{"formula": "Al₃GaMg₂O₈", "sg": "#160", "case": "(101̄0)-plane biaxial strain: +2.4%, cell clamped out of plane", "xc": "evGW0@r2SCAN", "calculated band gap [eV]": 6.22}
{"formula": "ordered SnS₀.₂₅Se₀.₇₅", "sg": "#12", "xc": "LDA", "volume [Å³ per atom]": 25.6}
{"formula": "SrO₂", "sg": "#139", "case": "under 12 GPa pressure", "xc": "LDA", "hole mass (harmonic mean over directions) [m_e]": 2.158}
{"formula": "Mg2SnCdS4", "sg": "C2/m", "xc": "PET-MAD-S 1.6 (machine-learned potential)", "bulk modulus [GPa]": 70}
{"formula": "cubic FeBaO₃", "case": "under uniaxial strain of +1.2% in the [001] direction", "xc": "PBEsol", "net magnetic moment [μB per atom]": 0.70, "experiment": "unstrained FeBaO3 (cubic perovskite, Pm-3m): saturation moment per atom = 0.7 μB (powder, in a saturating field, magnetisation)"}
{"formula": "HfTiZr2Pt2Si6", "sg": "Cm", "xc": "PBEsol", "density [g/cm³]": 8.347, "mean distance to the nearest neighbour [Å]": 2.539, "lattice constant a [Å]": 7.340, "lattice constant b [Å]": 7.375, "lattice constant c [Å]": 7.209, "β of the conventional cell [°]": 99.43}
{"formula": "MoCrP₈", "sg": "#5", "xc": "MS-PBEl", "density of states within about 0.2 eV of the Fermi level [states/eV per atom]": 0.080}
{"formula": "RbKP6", "sg": "P4/mcc", "xc": "MS2", "remark": "doubtful: it includes the strain energy of another functional's geometry", "energy relative to the I422 order [meV/atom]": -1.952}
{"formula": "Ru₄MoTi₅", "sg": "#123", "case": "+3% shear deformation between [001] and [110]", "xc": "BEEF-vdW", "density of states within about 0.2 eV of the Fermi level [states/eV per atom]": 0.572}
{"formula": "C₅OsSe₅", "sg": "#15", "case": "with the lattice vectors of C₅FeSe₅", "xc": "r2SCAN+rVV10", "calculated band gap [eV]": 1.11}
{"formula": "CoCuO4", "sg": "Cmmm", "case": "on the lattice of IrCuO4", "xc": "r2SCAN", "net magnetic moment [μB per atom]": 0.66}
{"formula": "Ca3BeN2O", "sg": "P4/mmm", "xc": "PBEsol", "volume [Å³ per atom]": 14.0}
{"formula": "TaTe₃Se", "sg": "#40", "xc": "r2SCAN", "density [g/cm³]": 7.515, "mean distance to the nearest neighbour [Å]": 2.805, "lattice constant a [Å]": 6.782, "lattice constant b [Å]": 9.327, "lattice constant c [Å]": 8.981, "mean distance from the Ta site to its 8 nearest neighbours [Å]": 2.835}
{"formula": "YGeTaO6", "sg": "P-31c", "xc": "PBEsol", "static dielectric constant": 21.7}
{"formula": "Mg4Pt2GaGe", "sg": "P-6m2", "xc": "MACE-MPA-0 (machine-learned potential)", "shear modulus (Hill average) [GPa]": 45.13, "Young's modulus (Hill average) [GPa]": 115.6, "elastic constant C11 [GPa]": 158.2, "elastic constant C12 [GPa]": 86.19, "elastic constant C13 [GPa]": 33.02, "elastic constant C33 [GPa]": 173.2}
{"formula": "Ga₂Ti₆Se", "sg": "#225", "xc": "MACE-MPA-0 (machine-learned potential)", "shear modulus (Hill average) [GPa]": 27.85, "Young's modulus (Hill average) [GPa]": 76.88, "elastic constant C11 [GPa]": 136.9, "elastic constant C12 [GPa]": 92.31, "elastic constant C44 [GPa]": 32.32, "Poisson's ratio (Hill average)": 0.380}